Calculated properties

tetragonal InCaSr₂C (space group P4/mmm) was studied in DFT-HSE06, where its calculated band gap equals 0.0 eV.
monoclinic BiSbSTe₂ (space group Cm) (+1% uniaxial strain along [010]) was studied in RS-DDH, where its calculated band gap equals 0.6 eV.
Within DFT-PBEsol, half-Heusler PdZrGe (space group F4̄3m) is found to have a calculated band gap of 0.7 eV.
Within LAK, tetragonal PdPt₆Ti (space group P4/mmm) is found to have a calculated band gap of 0.0 eV.
Within DFT-HSE06, tetragonal InSb₂O₄Br (space group P4/mmm) is found to have a calculated band gap of 1.8 eV.
IrPd3Al4 (space group P4/mmm) was studied in DFT-HSE06, where its calculated band gap equals 0.0 eV.
cubic CdMgRb₂F₆ (space group Fm3̄m) (+2.25% biaxial strain in the (001) plane, other dimensions held) was studied in HLE17, where its calculated band gap equals 6.6 eV.
monoclinic Pt₂SnS₂Te₂Se₂ (space group Cm) was studied in HISS+SOC, where its calculated band gap equals 0.5 eV.
Within DFT-HSE06, Sn4GeSi3 (space group Cm) is found to have a calculated band gap of 0.8 eV.
CdSnBiSb (space group Cm) was studied in rev-vdW-DF2, where its calculated band gap equals 0.0 eV.
Within DFT-HSE06, orthorhombic Cu₂SiS₂Se (space group Imm2) (on the lattice of Cu2GeS2Se) is found to have a calculated band gap of 1.2 eV.
Within r²SCAN+D3(BJ)-ATM, orthorhombic Al₂Ag₃Ca (space group Cmmm) is found to have a calculated band gap of 0.0 eV.
GaMo₂C MAX phase (-1% uniaxial strain along [1-100]) was studied in LAK, where its calculated band gap equals 0.0 eV. When unstrained GaMo2C (MAX phase, P63/mmc) is measured, the band gap is 0 eV (a metal, no gap).
rhombohedral ZnGeO₃ (space group R3̄) (on the lattice of ZnSnO3) was studied in QSGW, where its calculated band gap equals 4.1 eV.
Within DFT (LDA), rhombohedral V₄Si₃Ge (space group R3) is found to have a calculated band gap of 0.0 eV.
Within DFT (LDA), rhombohedral LuLiSi₂O₆ (space group R3̄) is found to have a calculated band gap of 4.6 eV.
trigonal Se (+2.25% shear strain between [0001] and [1-100]) was studied in HSE06+D3(BJ), where its calculated band gap equals 1.4 eV. In the lab, unstrained Se (hexagonal selenium, P3121) shows a band gap of 1.8 eV (quoted experimental value).
monoclinic InAg₃Ba₂ (space group Cm) was studied in OFR2, where its calculated band gap equals 0.0 eV.
Within r²SCANh, chalcopyrite InGaP2 (space group I-42d) is found to have a calculated band gap of 2.1 eV. Experiment gives InGaP2 (phase not stated) a band gap of 1.83 eV (p-type layer in tandem cell).
monoclinic PbZn₂SiN₄ (space group Pm) was studied in DFT-HSE06, where its calculated band gap equals 0.4 eV.
Within DFT-HSE06, Sc2In3AlN6 (space group Cmmm) (on the lattice of Sc2Ga3AlN6) is found to have a calculated band gap of 3.0 eV.
Mo3Ru2Cu3 (space group P-4m2) was studied in DFT-r2SCAN, where its calculated band gap equals 0.0 eV.
Within DD-PBE0, hexagonal BN (space group P6̄m2) is found to have a calculated band gap of 6.5 eV. Experimentally, it has an optical gap of 6.04 eV (deep-UV cryogenic micro-photoluminescence of the exciton).
Within DFT-HSE06, orthorhombic HgCu₂SiS₄ (space group Pmn2₁) is found to have a calculated band gap of 1.7 eV.
Within DFT-HSE06, tetragonal Pd₃Co (space group I4/mmm) is found to have a calculated band gap of 0.0 eV.
monoclinic PtHf₂Se₃Te₃ (space group Cm) (-1% uniaxial strain along [010]) was studied in r²SCAN+D3(BJ), where its calculated band gap equals 0.5 eV.
Within PBEsol+DMFT, orthorhombic CrHf₂N₃ (space group Immm) (+1.5% biaxial strain in the (001) plane) is found to have a calculated band gap of 0.0 eV.
Within BEEF-vdW, tetragonal AgPdLu₂ (space group P4/mmm) is found to have a calculated band gap of 0.0 eV.
tetragonal In₃AlHg₂Y₆ (space group I4mm) was studied in HISS, where its calculated band gap equals 0.0 eV.
PbCd3S4 (space group Cm) (on the lattice of PbCd3Se4) was studied in DFT-r2SCAN, where its calculated band gap equals 1.4 eV.
Within DFT-r2SCAN, K3RbAg2Bi2 (space group Pm) is found to have a calculated band gap of 1.1 eV.
Within DFT (LDA), hexagonal YSeF (space group P6̄m2) is found to have a calculated band gap of 1.2 eV.